{"compound": "Hg4SeTe4Zn", "space_group": "R3m, rhombohedral", "system": "-0.5% uniaxial strain along [0001]", "method": "GAM", "V/N [A^3/atom]": 36.4}
{"compound": "alpha-cadmium indium selenide", "method": "PBEsol+D3(BJ)", "V/N [A^3/atom]": 26.7}
{"compound": "CoAgCu6", "space_group": "Pmm2", "method": "EAM (force field)", "V/N [A^3/atom]": 12.7}
{"compound": "Na2Ba2UO2S4", "space_group": "P-1", "system": "+1.5% biaxial strain in the (001) plane", "method": "DFT-r2SCAN", "V/N [A^3/atom]": 23.8, "observed": "unstrained Na2Ba2UO2S4 (P-1): volume 22.92 Å³/atom (100 K, diffraction)"}
{"compound": "Ag3Au3In5Pd", "space_group": "P3m1, trigonal", "method": "DFT-HSE06", "V/N [A^3/atom]": 21.9}
{"compound": "Al3As2In3Sb4", "space_group": "P3m1, trigonal", "method": "DFT-PBEsol", "V/N [A^3/atom]": 29.6}
{"compound": "Ag2AlAuSc4", "space_group": "R-3m, rhombohedral", "method": "DFT-r2SCAN", "V/N [A^3/atom]": 19.7}
{"compound": "chalcopyrite silver aluminium diselenide", "space_group": "I-42d, tetragonal", "method": "DFT-HSE06", "V/N [A^3/atom]": 24.7, "observed": "volume 23.83 Å³/atom (diffraction)"}
{"compound": "AlAs3BGa", "space_group": "Cm, monoclinic", "method": "PET-OMAD-S (machine-learned potential)", "V/N [A^3/atom]": 19.4}
{"compound": "CoMoSi", "space_group": "Pnma, orthorhombic", "method": "DFT-r2SCAN", "V/N [A^3/atom]": 12.4}
{"compound": "selenium monosulfide", "space_group": "P1, triclinic", "system": "+1% biaxial strain in the (001) plane", "method": "r²SCAN+D3(BJ)", "remark": "doubtful: it relaxed to a cell whose proportions differ from the given one's by over 8%", "V/N [A^3/atom]": 26.4}
{"compound": "FeIr4La2Si3", "space_group": "P-4m2, tetragonal", "method": "DFT-HSE06", "remark": "not the ground state", "V/N [A^3/atom]": 17.5}
{"compound": "Ni2O8Ti3", "space_group": "C2/m, monoclinic", "method": "DFT-PBEsol", "V/N [A^3/atom]": 10.3}
{"compound": "C7H10O5", "space_group": "P21, monoclinic", "system": "at 1 GPa", "method": "r²SCAN+D3(BJ)", "V/N [A^3/atom]": 8.1, "observed": "C7H10O5 (P21) at ambient pressure: volume 9.03 Å³/atom (100 K, diffraction)"}
{"compound": "Cd3HfRh8", "space_group": "P3m1, trigonal", "method": "DFT-PBEsol", "V/N [A^3/atom]": 15.8}
{"compound": "Zr2PdAuGa2", "space_group": "P-3m1", "system": "P-3m1 order with 38% unlike pairs", "method": "PET-OMAD-S (machine-learned potential)", "V/N [A^3/atom]": 17.5}
{"compound": "Br4Cs2I2Ti", "space_group": "Immm, orthorhombic", "method": "DFT-HSE06", "V/N [A^3/atom]": 39.7}
{"compound": "Al5AsGa3N7", "space_group": "P3m1, trigonal", "method": "DFT-PBEsol", "V/N [A^3/atom]": 12.3}
{"compound": "C4HN5", "space_group": "P21/c, monoclinic", "system": "at 2 GPa", "method": "r²SCAN+D3(BJ)", "V/N [A^3/atom]": 11.1, "observed": "C4HN5 (P21/c) at ambient pressure: volume 12.72 Å³/atom (200 K, diffraction)"}
{"compound": "BaLi2Pd", "space_group": "Cmcm", "method": "PET-OMat-S (machine-learned potential)", "V/N [A^3/atom]": 26.1}
{"compound": "CoNi2PtSi8", "space_group": "R-3m, rhombohedral", "system": "at 6 GPa", "method": "DFT-r2SCAN", "V/N [A^3/atom]": 13.1}
{"compound": "Pb3Nb2SnO9", "space_group": "P-3m1", "method": "GAM", "V/N [A^3/atom]": 14.1}
{"compound": "C4F12O5Sb2", "space_group": "C2/c, monoclinic", "system": "at 4 GPa", "method": "PET-MAD-S 1.6+D3(BJ) (machine-learned potential)", "V/N [A^3/atom]": 11.4, "observed": "C4F12O5Sb2 (C2/c) at ambient pressure: volume 14.76 Å³/atom (diffraction)"}
{"compound": "Mg2Au10AlGa", "space_group": "P-4m2", "method": "SevenNet-0 (machine-learned potential)", "V/N [A^3/atom]": 18.9}